ordered Sr0.25Ca0.75Mn2O4 (P1)
functional: r2SCAN+U
calculated band gap: 1.21 eV

α-niobyl phosphate
functional: HSE06 hybrid DFT
calculated band gap: 4.97 eV

germanium monoselenide (Pmn21)
functional: HSE06 hybrid DFT
calculated band gap: 1.03 eV
measured: GeSe (Pnma): band gap = 1.2 eV (optical)

Rb2GdScO4 (Pnnm)
functional: HSE06 hybrid DFT
calculated band gap: 4.98 eV

ZrSn2 (Fddd)
functional: HSE06 hybrid DFT
calculated band gap: 0.00 eV

Mo3NiPt2 (Pmma)
functional: r2SCAN meta-GGA
calculated band gap: 0.00 eV

Na20Ag4PbGe7Se28 (P1)
functional: HSEsol
calculated band gap: 1.72 eV

BaSiO3 (P63/mmc)
functional: HSE06 hybrid DFT
calculated band gap: 6.74 eV